KBaNbMoO₆ (Fddd, #70) by DFT-r2SCAN → bulk modulus 181 GPa
Mn2FeAl8 (Cmcm), double counting: fixed, bands: r2scan, kelvin: 600 by r2SCAN+DMFT at 600 K with a fixed double counting → magnetic ions' share of the states at the poorer edge of the gap by DMFT, taken as 0 if there is no gap or a wide band sets it 0.00 %
CaCoN (P42/mmc), double counting: fixed, bands: r2scan, kelvin: 600 by r2SCAN+DMFT at 600 K with a fixed double counting, paramagnetic → paramagnet's gap by DMFT 0.0 eV, paramagnet's largest lasting local moment along one axis by DMFT 1.06 μB, largest instantaneous local moment along one axis by DMFT 1.64 μB
Mo2N (P63/mmc) by r2SCAN+rVV10 → volume 11.9 Å³/atom; vs experiment: Mo2N (I41/amd): volume 11.76 Å³/atom (diffraction)
NbCr₂GaC₂ (P6₃/mmc, #194), double counting: fixed, bands: pbesol, kelvin: 600 by PBEsol+DMFT at 600 K with a fixed double counting, paramagnetic → paramagnet's gap by DMFT 0.0 eV, mass enhancement by DMFT 2.28, electronic heat capacity coefficient γ by DMFT, per formula unit 37.3 mJ/(mol K²), paramagnet's largest lasting local moment along one axis by DMFT 1.13 μB, largest instantaneous local moment along one axis by DMFT 2.23 μB
Mn2SiO6 (C2/m) by r2SCAN+U → density 4.73 g/cm³, energy above competing phases 73 meV/atom
AuSiNS (C2/c, #15) by DFT-r2SCAN → density 6.54 g/cm³, energy above competing phases 96 meV/atom, cohesive energy 4.61 eV/atom
dimolybdenum phosphide(111) surface (Fm-3m, #225) by DFT-r2SCAN → surface energy 1.70 J/m2
FeAu₄ (C2/m, #12) by DFT-r2SCAN → density 16.70 g/cm³, cohesive energy 3.60 eV/atom, states at Fermi level 0.466 per eV per atom
ThFe₂SnC (Cmcm, #63) by DFT-r2SCAN → bulk modulus 122 GPa
Zr₂(CN₂)N₂ (Immm, #71) by DFT-r2SCAN → energy of formation -1.26 eV/atom
MnSi₂B₂O₈ (P2₁/c, #14) by r2SCAN+U (remark: the magnetic order is undecided) → largest atomic moment 4.30 μB, magnetisation 0.00 T, lead of parallel spins over the best other order 0.0 meV per magnetic atom